γ-TaNO, (110)-oriented surface, 7.4 Å thick film
functional: DFT-PBEsol
average nearest-neighbour interatomic distance: 1.897 Å
separation of the film's two opposite outermost atomic planes: 6.489 Å
minimum nearest-neighbour distance: 1.846 Å

Ge₃SSeTe (P3m1), (112̄0)-oriented surface, 4.0 Å thick film
functional: WC
IP: 4.77 eV

WCu₅ (P6₃22), (101̄0)-oriented surface, 11.7 Å thick film
functional: DFT-r2SCAN
WF: 4.23 eV

Fe₃Co (Cmmm), (010)-oriented surface, 8.1 Å thick film
functional: DFT-r2SCAN
density of electronic states g(E) within roughly 0.2 eV on either side of the Fermi level: 0.669 states/eV per atom
electron spin polarization in an energy window around E_F: -59.56 %
largest local spin magnetic moment μ_spin: 3.013 μB

CuPt-ordered GaP₀.₅As₀.₅, (112̄0)-oriented surface, 3.9 Å thick film
functional: DFT-PBEsol
theoretical E_gap: 1.63 eV
experiment: bulk GaP0.5As0.5 (alloy, F-43m): band gap 2.0 eV (300 K)

BeFeNiSi (F4̄3m), (110)-oriented surface, 9.5 Å thick film
functional: DFT-PBEsol
remark: doubtful
WF: 5.15 eV

ordered Hf₀.₅Zr₀.₅O₂ (I4₁/a), (110)-oriented surface, 5.4 Å thick film
functional: RPBE
IP: 5.08 eV

GaAl2As3 (Imm2)
functional: PBE+D4
ΔH_f: -0.39 eV atom⁻¹